According to GGA-PBEsol, the (001) surface of alpha-Fe (film thickness 7.2 Å) (remark: doubtful) has a N(E) within ~0.2 eV of EF of 1.112 states/eV per atom.

According to LDA, a nanosheet of Hf3SeS5 (space group P31m, no. 157) (2 ML) has an ionization energy of 6.30 eV.

According to SevenNet-l3i5 (machine-learned potential), neutral Cu at an interstitial site (Cu_i) in cooperite (PtS) (in-plane strain: -1% biaxial, plane: (001), cell size: 32 atoms, μ_Pt at the Pt-rich limit) has an E_form of 0.64 eV.

According to LDA, the (010) surface of TiGeSi (space group Fdd2) (4.3 Å film) has a workfunction of 4.42 eV.

According to GGA-PBEsol, CdTe has a V/N of 34.4 Å³ per atom. Experiment gives CdTe (F-43m) a volume of 34.01 Å³/atom (diffraction).

According to PET-MAD-S 1.6 (machine-learned potential), Ga2Al3P4As (space group Cm, no. 8) has a bulk elastic modulus of 76 GPa.

At the PBE0@PBE level, the (111) surface of antifluorite Li2Se (space group Fm-3m) (3.4 Å film) shows a computed bandgap energy of 4.61 eV.

According to MACE-MPA-0 (machine-learned potential), CsZnBAsPO8 (space group P1, no. 1) has a modulus of rigidity (Hill average) of 14.62 GPa, a Hill-averaged Young's modulus of 36.88 GPa, a highest Gamma-point phonon wavenumber of the calculated cell of 1093 cm^-1, a ΔH_mix relative to CsZnBP2O8 (P-1) and CsZnBAs2O8 (P-1) of 2.214 meV per atom, a Hill-averaged Poisson ratio of 0.261 and a longitudinal wave velocity of the polycrystalline aggregate of 3.569 km/s.